{"compound": "Sr4TiCoO8", "space_group": "Cmmm, #65", "method": "PBEsol", "V/N [Å³ per atom]": 12.7}
{"compound": "Ba3SrNb2O9", "space_group": "P6_3/mmc, #194", "observed": "volume = 16.33 Å³/atom (diffraction)", "method": "SevenNet-l3i5 (machine-learned potential)", "V/N [Å³ per atom]": 17.3}
{"compound": "Pt2CuAl", "space_group": "Pmmm", "method": "SevenNet-0 (machine-learned potential)", "V/N [Å³ per atom]": 14.1}
{"compound": "Sc4CAs2", "space_group": "I4/mmm, #139", "method": "WC", "V/N [Å³ per atom]": 18.3}
{"compound": "BeZn2Te3", "space_group": "Cmc2_1, #36", "method": "PBEsol", "V/N [Å³ per atom]": 25.8}
{"compound": "Ti2W2Co2NiPt", "space_group": "Cmmm, #65", "system": "(001) in-plane biaxial strain of -0.5%", "method": "PBEsol", "V/N [Å³ per atom]": 13.2}
{"compound": "Ti2WMoCo8", "space_group": "P3m1", "system": "at 1.5 GPa", "method": "MACE-MPA-0 (machine-learned potential)", "V/N [Å³ per atom]": 12.2}
{"compound": "fluorite-type nickel disilicide", "observed": "volume = 13.17 Å³/atom (diffraction)", "method": "LDA", "V/N [Å³ per atom]": 12.8}
{"compound": "MnPd5", "space_group": "Amm2", "system": "+0.75% uniaxial strain along [100]", "method": "PBEsol", "V/N [Å³ per atom]": 14.5}
{"compound": "SrLi2S2", "space_group": "I4_1/amd, #141", "method": "SevenNet-0+D3(BJ) (machine-learned potential)", "V/N [Å³ per atom]": 21.9}
{"compound": "Al2SbP", "space_group": "I-42d, #122", "system": "at 1 GPa", "method": "r2SCAN", "V/N [Å³ per atom]": 25.4}
{"compound": "TiNbCo4", "space_group": "R3m, #160", "method": "r2SCAN", "remark": "doubtful", "V/N [Å³ per atom]": 12.7}
{"compound": "V2Pd3", "space_group": "I4/mmm, #139", "system": "uniaxially strained by +3% along [110]", "method": "r2SCAN", "V/N [Å³ per atom]": 14.2}
{"compound": "Ti2Nb5", "space_group": "C2/m, #12", "method": "PBEsol", "V/N [Å³ per atom]": 17.2}
{"compound": "Ba4AgP", "space_group": "P2/m, #10", "method": "r2SCAN", "V/N [Å³ per atom]": 51.2}
{"compound": "PbHgS2", "space_group": "R-3m, #166", "system": "at 1.5 GPa", "method": "vdW-DF", "V/N [Å³ per atom]": 25.0}
{"compound": "Hf3Zr3PtPd", "space_group": "R3, #146", "method": "PBEsol", "V/N [Å³ per atom]": 19.4}
{"compound": "V7Cu", "space_group": "Im-3m, #229", "method": "PBEsol", "V/N [Å³ per atom]": 12.7}
{"compound": "Na2ZnCdAs2", "space_group": "P-4m2", "method": "PBEsol", "V/N [Å³ per atom]": 21.6}
{"compound": "La2Ni4Sb2CN", "space_group": "C2/m, #12", "system": "uniaxially strained by -1.5% along [010]", "method": "HSE06", "V/N [Å³ per atom]": 16.4}
{"compound": "HgZn3S3Te", "space_group": "R3m, #160", "system": "(0001) in-plane biaxial strain of +1.6%", "method": "PET-MAD-S 1.6 (machine-learned potential)", "V/N [Å³ per atom]": 23.5}
{"compound": "Ni3Cu7", "space_group": "C2/m, #12", "method": "PBEsol", "V/N [Å³ per atom]": 11.0}
{"compound": "TaPd8", "space_group": "I4/mmm, #139", "method": "GFN1-xTB (tight binding)", "V/N [Å³ per atom]": 15.1}
{"compound": "γ-Ba4Ta2O9", "space_group": "P6_3/m, #176", "system": "uniaxially strained by -2.4% along [1-100]", "observed": "unstrained Ba4Ta2O9 (P63/m): volume = 17.83 Å³/atom (diffraction)", "method": "PET-MAD-S 1.6 (machine-learned potential)", "V/N [Å³ per atom]": 17.6}